Simulation summary

1T-TaSe₂, -0.8% [112̄0] uniaxial strain / r2SCAN+D3(BJ) / V/N: 21.9 A^3/atom [measured: unstrained TaSe2 (P63/mmc): volume 21.58 Å³/atom (diffraction)]
InAl₃As₂Sb₂ (R3m), under 3 GPa / PBEsol / V/N: 26.0 A^3/atom
TiSn₃O₈ (C222) / r2SCAN / V/N: 13.1 A^3/atom
4H-SiC, under 2.5 GPa / LDA / V/N: 10.0 A^3/atom [measured: SiC (R3m) at ambient pressure: volume 10.35 Å³/atom (diffraction)]
Nb4B2SnS (P-6m2) / HSE12+SOC / V/N: 15.0 A^3/atom
Ti2ZrAl5 (I4/mmm) / EAM (force field) / V/N: 17.9 A^3/atom
BaMgCu2 (R-3m) / HSE06 / V/N: 25.7 A^3/atom
BaMg₂AuAg (Fmm2) / PBEsol / V/N: 25.0 A^3/atom
BaSrPdZn (R3m) / PBEsol / V/N: 33.9 A^3/atom
SrCaPt₂Ga (Imm2), -1% isotropic strain within the (010) plane / r2SCAN / V/N: 22.1 A^3/atom
Zn2Si (Fm-3m), +2% biaxial strain in the (001) plane / HSE12s / V/N: 17.7 A^3/atom
ScKF4 (P4/mmm) / PBEsol / V/N: 13.3 A^3/atom [measured: ScKF4 (C2/m): volume 16.71 Å³/atom (293 K, diffraction)]